Calculated properties

WC run on RhCu3 (Pmmm) finished: density of states N(E) averaged over approximately E_F ± 0.2 eV = 0.904 states/eV per atom, mean carrier speed at the Fermi energy = 3.249 10⁵ m/s
HSE06 run on HgZn3STe3 (R3m) finished: average volume per atom = 28.2 Å³ per atom
r²SCAN run on Sr4GeSI2 (P2/m, monoclinic) finished: formation enthalpy = -1.68 eV per atom
N12 run on Al4WV3Nb4 (P2/m, monoclinic) finished: density of states N(E) averaged over approximately E_F ± 0.4 eV = 0.848 states/eV per atom, energy of mixing ΔE_mix (reference states: NbVAl and NbWAl, both in space group Imma) = -1.148 meV atom⁻¹
HSE06 run on ZnSc2Sb (Amm2, orthorhombic), on the lattice of Y2ZnSb finished: density of states N(E) averaged over approximately E_F ± 0.2 eV = 0.591 states/eV per atom, mean carrier speed at the Fermi energy = 3.847 10⁵ m/s
PBEsol run on Mg3Cd2ZnSe6 (P-4m2) finished: average volume per atom = 26.1 Å³ per atom
r²SCAN run on Ta2V (P-3m1, trigonal), on the lattice of VMo2 finished: basal-plane resistivity due to electron-phonon scattering at 300 K = 22.14 μΩ-cm, c-axis ρ_e-ph at 300 K = 17.70 μΩ-cm, electron-phonon coupling constant λ = 1.008, electron mean free path λ (300 K) = 2.706 nm
HSE06 run on LuInGa (P-6m2) finished: polycrystalline transverse sound velocity = 1.850 km/s, Debye temperature from elastic constants = 219.9 K
r²SCAN run on B4N3P (Pm, monoclinic) finished: average B-site bond length (first coordination sphere) = 1.639 Å
r²SCAN run on trigonal barium silicide (P-3m1, trigonal), -2.4% uniaxial strain along [11-20], other dimensions held finished: electrical resistivity at 300 K = 30.1 μΩ-cm
MACE-MPA-0 (machine-learned potential) run on Sn2Cs2Cl5I (Amm2, orthorhombic) (remark: without LO-TO splitting) finished: top zone-centre optical mode = 251 cm-1
optB88-vdW run on SnO2 (P21/c) (remark: doubtful: it relaxed to a cell whose proportions differ from the given one's by over 8%) finished: average volume per atom = 12.0 Å³ per atom [measured: SnO2 (P42/mnm): volume = 11.92 Å³/atom (diffraction)]